{"formula": "tetragonal SnSbTe", "sg": "P4/nmm, tetragonal", "xc": "r2SCAN", "net magnetic moment μ [μ_B/atom]": 0.00}
{"formula": "monoclinic BaPbO2", "sg": "C2/m, monoclinic", "xc": "r2SCAN+rVV10", "atomic volume [Å³ per atom]": 19.8}
{"formula": "artroeite (PbAl(OH)2F3)", "xc": "r2SCAN+rVV10", "net magnetic moment μ [μ_B/atom]": 0.00}
{"formula": "hexagonal YPd3Be2", "sg": "P6/mmm, hexagonal", "xc": "r2SCAN", "E_form [eV per atom]": -0.70}
{"formula": "Tc2Ir7C", "sg": "P-6m2", "xc": "r2SCAN", "net magnetic moment μ [μ_B/atom]": 0.00}
{"formula": "tetragonal Cs2SrSnBr6", "sg": "I4/m, tetragonal", "xc": "r2SCAN+rVV10", "net magnetic moment μ [μ_B/atom]": 0.00}
{"formula": "cubic LiAg3Br4", "sg": "P-43m, cubic", "xc": "r2SCAN+rVV10", "D_calc [g/cm³]": 4.78, "atomization energy per atom [eV per atom]": 2.83}
{"formula": "trigonal Lu2ScIr3", "sg": "P-3m1, trigonal", "xc": "PBEsol with the coupling to phonons", "electronic heat capacity coefficient γ_el [mJ/(mol K²)]": 4.98}
{"formula": "triclinic Na5H5B6O14", "sg": "P-1, triclinic", "xc": "HSE06, of the electrons alone, at long wavelengths", "birefringence": 0.155, "RI": 1.507}
{"formula": "YPdGa2", "sg": "Cmcm", "xc": "r2SCAN", "D_calc [g/cm³]": 7.58, "energy above the lowest-energy combination of other phases [meV per atom]": -22, "atomization energy per atom [eV per atom]": 4.33, "electronic DOS g(E_F) [per eV per atom]": 0.38}
{"formula": "BaWO2F4", "sg": "Cm", "case": "gap: HSE06, wavelength: 589, thickness: 500", "xc": "r2SCAN with independent particles and HSE06's gap, at 589 nm", "refractive index n at 589 nm (below the direct band gap)": 1.74, "birefringence at 589 nm (if below the direct band gap)": 0.209}
{"formula": "SrRuSi3", "sg": "I4mm", "xc": "PBE", "D_calc [g/cm³]": 4.93, "energy above the lowest-energy combination of other phases [meV per atom]": 76, "atomization energy per atom [eV per atom]": 4.85, "electronic DOS g(E_F) [per eV per atom]": 0.44}
{"formula": "BaCdO2", "sg": "Pnma", "xc": "r2SCAN, averaged at 300 K", "average effective mass of holes [mₑ]": 1.712}
{"formula": "tetragonal Cu3SbTe4", "sg": "I-42m, tetragonal", "xc": "r2SCAN", "E_form [eV per atom]": -0.09}
{"formula": "tetragonal BiOBr", "xc": "r2SCAN+D4", "m_e* [mₑ]": 0.37}
{"formula": "cubic LiRhInAl", "sg": "F-43m, cubic", "xc": "r2SCAN", "net magnetic moment μ [μ_B/atom]": 0.00}
{"formula": "triclinic LaCd2SbO6", "sg": "P-1, triclinic", "xc": "r2SCAN", "highest hole effective mass in any crystal direction [mₑ]": 6.75, "vertical energy spacing from the valence band edge to the next band below [eV]": 0.24, "closest approach in energy of the next band to the lowest conduction band in the vicinity of the CBM [eV]": 2.51, "minimum splitting between the top two valence bands near the VBM [eV]": 0.16, "absolute CBM offset between spin channels [eV]": 0.00, "absolute VBM offset between spin channels [eV]": 0.00}
{"formula": "Mo4Ni3Al5B4", "sg": "Pmmm", "xc": "r2SCAN", "atomic volume [Å³ per atom]": 11.5}
{"formula": "tetragonal CuI", "sg": "P4/nmm, tetragonal", "xc": "HSE06", "computed E_g (direct) [eV]": 2.91, "experiment": "CuI (F-43m): band gap = 3.12 eV"}
{"formula": "tetragonal RhSn2", "sg": "I4/mcm, tetragonal", "case": "compare: structure", "xc": "PBEsol", "PBEsol equilibrium volume [Å³ per atom]": 19.36, "PBEsol formation enthalpy ΔH_f at 0 K [eV per atom]": -0.441, "experiment": "volume = 19.37 Å³/atom (diffraction)"}
{"formula": "rhombohedral GeSb2Se4", "sg": "R-3m, rhombohedral", "xc": "HSE06", "computed energy band gap [eV]": 0.52}
{"formula": "orthorhombic Te2SeO7", "sg": "Pnma, orthorhombic", "xc": "r2SCAN+D4", "net magnetic moment μ [μ_B/atom]": 0.00}
{"formula": "As2Kr", "sg": "P63/mmc", "xc": "r2SCAN+D4", "atomic volume [Å³ per atom]": 31.7}
{"formula": "cubic ScIr2Al", "sg": "Fm-3m, cubic", "case": "wavelength: 633, thickness: 10", "xc": "PBEsol, from the optical spectrum", "free-carrier plasma energy [eV]": 1.81}
{"formula": "tetragonal NaRh2As2", "sg": "I4/mmm, tetragonal", "case": "element: Na", "xc": "PET-MAD, harmonic, on a structure that the potential relaxed and DFT didn't", "rms displacement of Na along one axis at 298 K from a machine-learned potential [Å]": 0.172}
{"formula": "Ca2HfS4", "sg": "Cmmm", "xc": "r2SCAN+rVV10", "D_calc [g/cm³]": 3.75, "energy above the lowest-energy combination of other phases [meV per atom]": 11, "atomization energy per atom [eV per atom]": 5.53}
{"formula": "monoclinic SnClF", "sg": "P2_1/m, monoclinic", "xc": "rev-vdW-DF2", "computed E_g (direct) [eV]": 3.18}
{"formula": "monoclinic WMoO6", "sg": "Pc, monoclinic", "xc": "r2SCAN+rVV10", "atomic volume [Å³ per atom]": 12.9}
{"formula": "rhombohedral Li3FeF6", "sg": "R3, rhombohedral", "xc": "r2SCAN+U", "E_form [eV per atom]": -2.97}
{"formula": "tetragonal RuBeGe", "sg": "P4/nmm, tetragonal", "xc": "r2SCAN", "net magnetic moment μ [μ_B/atom]": 0.00}
{"formula": "orthorhombic LiPd4H3", "sg": "Immm, orthorhombic", "xc": "r2SCAN", "D_calc [g/cm³]": 8.85, "energy above the lowest-energy combination of other phases [meV per atom]": 29, "atomization energy per atom [eV per atom]": 3.33, "electronic DOS g(E_F) [per eV per atom]": 0.26}
{"formula": "orthorhombic KBi3O4I2", "sg": "Amm2, orthorhombic", "xc": "r2SCAN", "E_form [eV per atom]": -1.32}